When Ba2CaTi3O9 (space group No. 65) is calculated with AM05 (remark: doubtful: it includes the strain energy of another functional's geometry), the E_form is -3.32 eV/atom.
When PtTe (space group P63/mmc) (at 1 GPa) is calculated with WC, the calculated electronic band gap is 0.00 eV. Experimentally, PtTe (R-3m) at ambient pressure has a band gap of 0 eV (a metal, no gap).
We ran RPBE on Cs2AgBiSb2 (space group No. 115) and found that its E_form is -0.37 eV/atom.
We ran DFT (PBEsol) on Ta3W2C5 (space group No. 166) (+1.8% shear strain between [1-100] and [11-20]) and found that its mean distance to the closest neighbouring atom is 2.181 Å, its shortest bond length from C to its first coordination sphere is 2.153 Å and its d_max from C to its first coordination shell is 2.231 Å.
We ran CHGNet 0.3.0 (machine-learned potential) on ZrCu (space group Pm-3m) (-1.5% biaxial strain in the (001) plane) and found that its average volume per atom is 17.5 Å^3/atom.
When BaPd2PSb (space group No. 99) is calculated with MACE-MPA-0 (machine-learned potential), the isotropic shear modulus μ (Hill approximation) is 21.88 GPa, the Young's modulus (Voigt–Reuss–Hill average) is 57.16 GPa, the elastic tensor component C11 is 108.7 GPa, the elastic tensor component C12 is 22.04 GPa, the elastic tensor component C13 is 42.50 GPa and the elastic tensor component C33 is 45.59 GPa.
We ran DFT (PBEsol) on CaAl2Ge2 (space group No. 164) and found that its lattice parameter a is 4.176 Å, its length of lattice vector c is 7.050 Å, its volumetric mass density is 3.732 g/cm³ and its mean distance to the closest neighbouring atom is 2.636 Å. In experiments on it, a = 4.176, c = 7.177 Å (293 K, diffraction).
We ran HSE06@PBE on CdZnP2S6 (space group No. 5) (+2% biaxial strain in the (001) plane, other dimensions held) and found that its calculated Eg^dir is 3.278 eV.
We ran DFT (r2SCAN) on TaCrMoC3 (space group No. 156) (+2% biaxial strain in the (0001) plane, other dimensions held) and found that its net magnetization is 0.36 Bohr magnetons per atom.
We ran MACE-MPA-0+D3(BJ) (machine-learned potential) on MgZn2O3 (space group P3m1) (-4.5% biaxial strain in the (10-10) plane) and found that its average volume per atom is 11.6 Å^3/atom.
We ran AM05 on Cd4SiS6 (space group No. 9) and found that its E_form is -0.64 eV/atom.
We ran optB88-vdW on ordered Sn0.75Ge0.25Se (space group No. 6) (-1% biaxial strain in the (001) plane) and found that its average volume per atom is 27.6 Å^3/atom.
When In3Al2P3As2 (space group No. 8) (+0.75% biaxial strain in the (001) plane) is calculated with PET-OMat-S (machine-learned potential), the average volume per atom is 25.3 Å^3/atom.
We ran DFT (PBEsol) on WSeO6 (space group P4/mmm) and found that its average volume per atom is 13.1 Å^3/atom.
We ran DFT (PBEsol) on Hf2ZrTiO8 (space group No. 6) (-1.6% biaxial strain in the (001) plane) and found that its calculated Eg^dir is 3.006 eV.
We ran PBE+D3(BJ) on As2Se3 (space group No. 12) (+2% biaxial strain in the (100) plane) and found that its calculated Eg^dir is 0.589 eV. In experiments on unstrained As2Se3 (phase not stated), the smallest direct gap is 2.2 eV (single crystal, optical absorption and photoconduction).
When TaNbO5 (space group No. 10) is calculated with DFT (PBEsol), the direction-averaged hole mass mh (harmonic mean) is 1.736 m_0.
We ran SevenNet-l3i5 (machine-learned potential) on BaSrZrTiO6 (space group I-4) and found that its E_form is -3.16 eV/atom.
When ordered Mg0.25Zn0.75O (space group No. 121) (-0.75% biaxial strain in the (001) plane) is calculated with DFT (PBE), the calculated electronic band gap is 1.28 eV. As measured, Mg0.25Zn0.75O (alloy, P63mc) has a band gap of 3.83 eV (film, optical absorption).
When ordered W0.25Mo0.75S2 (space group No. 25) (+0.8% biaxial strain in the (001) plane) is calculated with PBE+D3(BJ), the average volume per atom is 17.5 Å^3/atom.
When InAl5N5Sb (space group No. 156) (-2% biaxial strain in the (0001) plane) is calculated with DFT (r2SCAN), the average volume per atom is 13.5 Å^3/atom.
We ran HSE06@PBE on Mg3SeTe2 (space group P3m1) and found that its calculated Eg^dir is 2.576 eV.
We ran DFT (PBEsol) on Cd2Zn6S5Se3 (space group No. 156) (+1% biaxial strain in the (11-20) plane) and found that its average volume per atom is 21.9 Å^3/atom.
We ran DFT (PBE) on Ca2TiSiO6 (space group No. 123) (-0.75% uniaxial strain along [001]) and found that its mean lateral strain ε_lat is 0.184 %.
When Sb2O3 (space group No. 227) (+1% biaxial strain in the (001) plane) is calculated with r2SCAN+D4 (remark: doubtful), the direction-averaged hole mass mh (harmonic mean) is 2.035 m_0.
When EuIn2Al2 (space group No. 44) is calculated with SevenNet-l3i5 (machine-learned potential), the E_form is -0.25 eV/atom.
We ran DFT (PBEsol) on HgCr2S4 (space group No. 227) (-1% uniaxial strain along [001]) and found that its electronic density of states near the Fermi level (within about 0.4 eV) is 0.092 states/eV per atom, its spin polarization near the Fermi level is 39.80 %, its max. atomic spin moment ms is 2.652 Bohr magnetons, its elastic strain energy is 0.356 meV per atom and its σ (uniaxial, tension positive) is -0.601 GPa. As measured, HgCr2S4 (Fd-3m) has an ordered moment of 2.7 μB (for Cr, give or take 0.1, at 1.5 K, by neutron diffraction, on a powder).
When TiVWGe6 (space group No. 3) (-2.4% uniaxial strain along [010]) is calculated with DFT (PBE), the electronic density of states near the Fermi level (within about 0.2 eV) is 0.452 states/eV per atom, the elastic strain energy is 10.02 meV per atom and the σ (uniaxial, tension positive) is -8.561 GPa.
When MnAs (space group No. 194) (started as P63/mmc) is calculated with optB88-vdW, the calculated electronic band gap is 0.00 eV. In the lab, MnAs (P63/mmc) shows a band gap of 0 eV (metallic, no gap).
We ran MS2 on ScGa2AlO6 (space group No. 146) (-0.75% biaxial strain in the (0001) plane) and found that its calculated electronic band gap is 4.57 eV.
We ran DFT (PBEsol) on TaNbV2O10 (space group No. 6) (+2.4% biaxial strain in the (100) plane, other dimensions held) and found that its lowest optical phonon frequency at Γ (imaginary shown as negative) is -54.15 cm-1, its one-third of the trace of the high-frequency dielectric tensor is 5.611 and its zero-frequency electronic refractive index (directional average) is 2.369.
We ran DFT (PBE) on PdRuNi2Ge2Si2 (space group No. 6) and found that its average volume per atom is 14.0 Å^3/atom.